tetragonal Pt2ThS4 (I4_1/a) by r2SCAN meta-GGA → cell volume per atom 20.3 A^3/atom
CaY3Te3I2 (P3m1) by r2SCAN+rVV10 → cell volume per atom 32.3 A^3/atom
tetragonal Ca4RuSi (P4/nmm) by DFT (PBEsol) → cell volume per atom 30.5 A^3/atom
orthorhombic WTe2 (Pnma) by r2SCAN+rVV10 → cell volume per atom 26.4 A^3/atom
cubic Mn2SiO4 (Fd-3m) by r2SCAN+U → cell volume per atom 10.5 A^3/atom; vs measured: Mn2SiO4 (Pnma): volume 11.62 Å³/atom (diffraction)
orthorhombic ZnPt2O5 (Pmn2_1) by HSE06 hybrid DFT → cell volume per atom 10.8 A^3/atom
monoclinic SrLa2O2(O2)2 (C2/m) by r2SCAN meta-GGA → cell volume per atom 14.7 A^3/atom
orthorhombic NaP3 (C222_1) by r2SCAN meta-GGA → cell volume per atom 24.2 A^3/atom
tetragonal Ti2GeO6 (P4_2/mnm) by r2SCAN meta-GGA → cell volume per atom 10.1 A^3/atom
tetragonal DyCuAu (I4mm) by DFT (PBEsol) → cell volume per atom 18.6 A^3/atom
trigonal NiPt3H2 (P-3m1) by r2SCAN meta-GGA → cell volume per atom 10.5 A^3/atom
rhombohedral Y2Ir3Si (R-3m) by r2SCAN+rVV10 → cell volume per atom 17.2 A^3/atom